DFT results

beta-Ag3VO4 (112) surface
functional: r2SCAN
specific surface energy: 0.41 J m-2

Ac2AsSe (No. 123)
functional: r2SCAN
ΔH_f: -2.01 eV per atom

La3Pd4Se (No. 123)
functional: r2SCAN
total magnetic moment per atom: 0.00 Bohr magnetons per atom

Be7C2N2 (No. 227)
functional: r2SCAN
ρ: 2.58 g/cm^3
energy above the lowest-energy combination of other phases: 82 meV atom⁻¹
crystal binding energy relative to isolated atoms: 5.29 eV per atom

Ta5Rh29Pt6 (No. 187)
functional: PBEsol
total magnetic moment per atom: 0.00 Bohr magnetons per atom

BaBi3 (No. 221)
functional: r2SCAN
total magnetic moment per atom: 0.00 Bohr magnetons per atom

Sc27GeN25 (No. 99)
functional: r2SCAN
atomic volume: 12.0 Å3/atom

Re3TcGa2Al2Si4 (No. 99)
functional: r2SCAN
ΔH_f: -0.48 eV per atom

Mo3C2 (Cmcm), (011) surface
functional: r2SCAN
work function: 4.14 eV

lizardite-1T (Mg3Si2O5(OH)4)
functional: r2SCAN
atomic volume: 9.9 Å3/atom
experimental value: volume 9.95 Å³/atom (diffraction)

Pd6AuAl (010) surface (No. 63)
functional: r2SCAN
r²SCAN adsorption energy E_ads of molecularly adsorbed H2O: -0.46 eV

Y4O4TeF2 (No. 139)
functional: G₀W₀@r²SCAN (with r²SCAN's spin-orbit coupling added)
computed minimum direct band gap (G0W0+SOC): 3.68 eV
computed E_g,dir − E_g (G0W0+SOC): 1.22 eV

LiV3O4 (Cmmm)
functional: r2SCAN
ρ: 5.06 g/cm^3
energy above the lowest-energy combination of other phases: 11 meV atom⁻¹
crystal binding energy relative to isolated atoms: 5.79 eV per atom
density of states at the Fermi level: 0.34 per eV per atom

LiPt2Al (111) surface (No. 123)
functional: r2SCAN
specific surface energy: 1.49 J m-2

HfZr2CTe (No. 62)
functional: r2SCAN
ρ: 8.96 g/cm^3
energy above the lowest-energy combination of other phases: 183 meV atom⁻¹
crystal binding energy relative to isolated atoms: 6.24 eV per atom
density of states at the Fermi level: 0.27 per eV per atom

Sr2CrGeO6 (No. 225)
functional: r2SCAN
site magnetic moment (max.): 1.79 μB
magnetization: 0.21 T
absolute DOS spin polarization at E_F: 100 %
energy change from FM to the most stable non-FM ordering: 19 meV per magnetic atom

KPb7Mo8O32 (No. 82)
functional: r2SCAN
total magnetic moment per atom: 0.00 Bohr magnetons per atom

RbIn3Mo12Se5S7 (No. 6)
functional: r²SCAN+rVV10
atomic volume: 21.4 Å3/atom

CaCuP (11-24) surface (No. 194)
functional: r2SCAN
specific surface energy: 1.04 J m-2

ThTaMoO6 (P21/c)
functional: r²SCAN+rVV10
ρ: 8.84 g/cm^3
energy above the lowest-energy combination of other phases: 53 meV atom⁻¹
crystal binding energy relative to isolated atoms: 7.33 eV per atom

BeGaAlSiN4 (No. 7)
functional: HSE06
computed minimum direct band gap: 5.68 eV

Na2(NH3)H2 (No. 8)
functional: HSE06
computed band gap: 4.25 eV

Ca9Re10O40 (I-4)
functional: r2SCAN
ρ: 6.05 g/cm^3
energy above the lowest-energy combination of other phases: 17 meV atom⁻¹
crystal binding energy relative to isolated atoms: 5.83 eV per atom
density of states at the Fermi level: 0.22 per eV per atom

TaMnSi (No. 62)
functional: r2SCAN
ΔH_f: -0.57 eV per atom

Na7CaSi8O7N9 (No. 1)
functional: r²SCAN+rVV10
total magnetic moment per atom: 0.00 Bohr magnetons per atom

SrGe4O9 (No. 150)
functional: HSE06
computed minimum direct band gap: 5.21 eV

(CO2)(TeF6) (R-3), (10-14) surface
functional: r²SCAN+rVV10
E_vac − E_VBM: 9.36 eV

Sr3Ru3O13 (No. 2)
functional: r2SCAN
ΔH_f: -1.70 eV per atom

Ni6GaTe2 (No. 65)
functional: r2SCAN
ΔH_f: -0.19 eV per atom

Rh3GaSb (P4/nmm), interstitial He
functional: r2SCAN
net spin moment change of the simulation cell after inserting one helium atom: 0.00 μB

La3RhC4 (001) surface (No. 12)
functional: r2SCAN
specific surface energy: 1.01 J m-2

Cs4CaH4S (001) surface (No. 87)
functional: r²SCAN+rVV10
specific surface energy: 0.22 J m-2